At the r²SCAN+U level, TaMnO2F4 (P1) shows a bulk elastic modulus of 21 GPa.

According to r²SCAN+rVV10, the zirconium osmium selenide ZrOsSe (F-43m) has a bulk elastic modulus of 163 GPa.

At the r²SCAN level, the Sc-Ni-Al compound ScNi2Al3 (P4/mmm) shows a bulk elastic modulus of 118 GPa.

According to r²SCAN+rVV10, the Rh-Ir-Zn compound Rh2IrZn5 (Pnma) has a bulk elastic modulus of 183 GPa.

According to r²SCAN+rVV10, the europium indium arsenide EuIn2As2 (P63/mmc) has a bulk elastic modulus of 54 GPa.

At the r²SCAN level, the vanadium manganese boride VMnB4 (P-6m2) shows a bulk elastic modulus of 241 GPa.

According to r²SCAN, the rhenium technetium cobalt phosphide ReTcCoP (I-4) has a bulk elastic modulus of 252 GPa.

At the PBE level, the sodium silver sulfide Na3AgS2 (Ibam) shows a bulk elastic modulus of 29 GPa.

According to r²SCAN+rVV10, α-lead monoxide has a bulk elastic modulus of 34 GPa. Experiment gives it a bulk modulus of 23.1 GPa (powder, high-pressure X-ray diffraction).

At the r²SCAN level, the Li-Rh-In compound LiRh2In (Fm-3m) shows a bulk elastic modulus of 142 GPa.

At the r²SCAN+rVV10 level, ZnPtC6N6 (Fm-3m) shows a bulk elastic modulus of 59 GPa.

According to r²SCAN, the Ce-Ni-Al compound CeNi2Al3 (P6/mmm) has a bulk elastic modulus of 115 GPa.

At the r²SCAN level, the Np-Ru-Al compound NpRu2Al (Fm-3m) shows a bulk elastic modulus of 183 GPa.

At the r²SCAN level, the lanthanum cobalt ruthenium arsenide LaCoRuAs2 (Cccm) shows a bulk elastic modulus of 109 GPa.

At the r²SCAN+rVV10 level, the potassium sodium vanadium nitride KNaV2N4 (P4/nmm) shows a bulk elastic modulus of 93 GPa.

At the r²SCAN level, rubidium dichloroiodide (R-3m) shows a bulk elastic modulus of 12 GPa.

At the r²SCAN level, the tantalum beryllium germanide TaBeGe (P63/mmc) shows a bulk elastic modulus of 177 GPa.

At the r²SCAN level, W6FeP2 (P-4m2) shows a bulk elastic modulus of 273 GPa.

According to r²SCAN+rVV10, 2H-LiTaS2 (P63/mmc) has a bulk elastic modulus of 95 GPa.

According to r²SCAN, the titanium molybdenum boride TiMo2B6 (R-3m) has a bulk elastic modulus of 293 GPa.

According to r²SCAN, NaMgAs (F-43m) has a bulk elastic modulus of 44 GPa.

At the r²SCAN level, the uranium cobalt boride UCo2B2 (I4/mmm) (no spin) shows a bulk elastic modulus of 202 GPa.

At the r²SCAN+rVV10 level, Be2BO3Br (C2) shows a bulk elastic modulus of 72 GPa.

At the PBE level, face-centered cubic palladium (no spin) shows a bulk elastic modulus of 169 GPa. Experimentally, Pd (Fm-3m) has a bulk modulus of 180.8 GPa (300 K).